DFT results

crystal; space group; case; functional; volume per atom [Å³/atom]; experiment
SnFe3Ge2; P6/mmm; -; SevenNet-l3i5 (machine-learned potential); 15.4; -
AsNOTh2; No. 156; -; DFT (r2SCAN); 19.9; -
ordered Sc0.75Ga0.25N; No. 139; under 7.5 GPa; DFT (PBEsol); 10.4; -
strontium palladium copper germanide SrPdCuGe2; No. 119; under 16 GPa; SG4; 16.4; -
Bi2S2Te; No. 139; -; HISS; 27.1; -
potassium barium manganese bromide K2BaMnBr6; No. 164; -; DFT (PBEsol); 38.0; -
MnCu2SnTe3Se; Cm; -; DFT (r2SCAN); 27.9; -
Mg6S5Te; No. 6; -; vdW-DF-cx; 25.0; -
ordered ZnS0.25Te0.75; No. 38; -; HISS+SOC; 26.1; -
lanthanum magnesium silicide LaMgSi; No. 109; -; DFT (r2SCAN); 25.6; -
InB2AsSb2; P3m1; -; DFT (PBEsol); 20.4; -
NaRb2TlF6; R-3; -2.25% biaxial strain in the (0001) plane; DFT (LDA); 15.7; -
Ta5Pt intermetallic; No. 65; -; EAM (force field); 17.9; -
Ca2AgZn3 intermetallic; No. 166; -; MACE-MPA-0 (machine-learned potential); 20.9; -
VSn intermetallic; No. 139; -; DFT (r2SCAN); 19.0; -
antimonselite (antimony selenide); -; -; MACE-MPA-0+D3(BJ) (machine-learned potential); 27.4; volume = 27.09 Å³/atom (diffraction)
C2LaNY2; No. 164; -; DFT (r2SCAN); 17.1; -
ordered Ca3Mg1.5Cd0.5Al; No. 107; -; DFT (PBEsol); 27.6; -
zinc-blende gallium nitride; No. 216; -; DFT (r2SCAN); 11.4; GaN (P63mc): volume = 11.52 Å³/atom (diffraction)
AgAl3As2Te2; No. 115; (100) in-plane biaxial strain of +1.6%; DFT (PBEsol); 26.7; -
Hg3S2Se; No. 44; -; PET-MAD-S 1.6 (machine-learned potential); 27.3; -
Hg3ZnSe4; R3m; +2% biaxial strain in the (11-20) plane; DFT (r2SCAN); 28.3; -
iron iridium silicide FeIrSi8; No. 65; -; DFT (r2SCAN); 15.0; -
SrCaAl2Si2O8F2; C2; -; PET-OMAD-S (machine-learned potential); 11.1; -